First-principles data

Within MACE-MPA-0+D3(BJ) (machine-learned potential), monoclinic Cu<sub>4</sub>In<sub>3</sub>ScO<sub>8</sub> in C2/m, no. 12 is found to have an isotropic shear modulus μ (Hill approximation) of 34.26 GPa, an E<sub>VRH</sub> of 94.07 GPa, a Poisson's ratio (Voigt–Reuss–Hill average) of 0.373, a speed of sound (longitudinal, polycrystalline) of 5.381 km/s, an isotropic aggregate V<sub>S</sub> of 2.423 km/s and a Debye temperature Θ<sub>D</sub> from the average sound velocity of 339.9 K. Within SCAN, HfV4C3 in P63/mmc (at 7.5 GPa) is found to have a density of states within about 0.4 eV of the Fermi energy of 0.634 states/eV per atom. orthorhombic CdZnSSe in Pmm2, no. 25 (uniaxial [001] strain of +1.6%) was studied in PET-MAD-S 1.6 (machine-learned potential), where its lowest q = 0 optical phonon frequency ν<sub>opt</sub> (minus sign if imaginary) equals 61.71 1/cm. rhombohedral PbSiCSn in R3m, no. 160 was studied in r²SCAN+rVV10, where its theoretical energy gap equals 0.00 eV. Within PBEsol+D3(BJ), hexagonal ordered Al<sub>0.5</sub>Ga<sub>0.5</sub>N in P-6m2, no. 187 is found to have a V/N of 14.4 A^3/atom. Within PBEsol, hexagonal ordered W<sub>0.75</sub>Mo<sub>0.25</sub>S<sub>2</sub> in P-6m2, no. 187 (P = 3 GPa) is found to have a theoretical energy gap of 0.59 eV. When W0.75Mo0.25S2 (alloy, P63/mmc) is measured, the optical gap is 1.9 eV (1 layer, reflectance contrast at room temperature). Within optB88-vdW, Ge4S5Te3 in Pm (on the lattice of Hf4S5Te3) is found to have a density of states within about 0.4 eV of the Fermi energy of 0.403 states/eV per atom. monoclinic In<sub>2</sub>ScAlN<sub>4</sub> in Pm, no. 6 was studied in PET-OMat-S (machine-learned potential), where its B<sub>0</sub> equals 136 GPa. triclinic TaVMoO<sub>8</sub> in P1, no. 1 (100% unlike-species pairs, P1 ordering) was studied in r2SCAN (remark: doubtful: the cell's symmetry or starting geometry may have kept it from a lower structure), where its hole effective mass m<sub>h</sub>* harmonically averaged over directions equals 1.764 m0. Within AM05, cubic LiPbTiH<sub>6</sub> in F-43m, no. 216 is found to have a density of states within about 0.2 eV of the Fermi energy of 0.425 states/eV per atom and a maximum spin magnetic moment on a single atom of 0.267 Bohr magnetons. tetragonal calcium lanthanum sulfide in I-42d, no. 122 (-1% (001) biaxial strain) was studied in PBEsol (remark: without LO-TO splitting), where its highest-frequency Γ mode without LO–TO splitting equals 293 1/cm. Within PBE, trigonal HgSiN<sub>2</sub> in P3m1, no. 156 (P = 7.5 GPa) is found to have a V/N of 12.1 A^3/atom.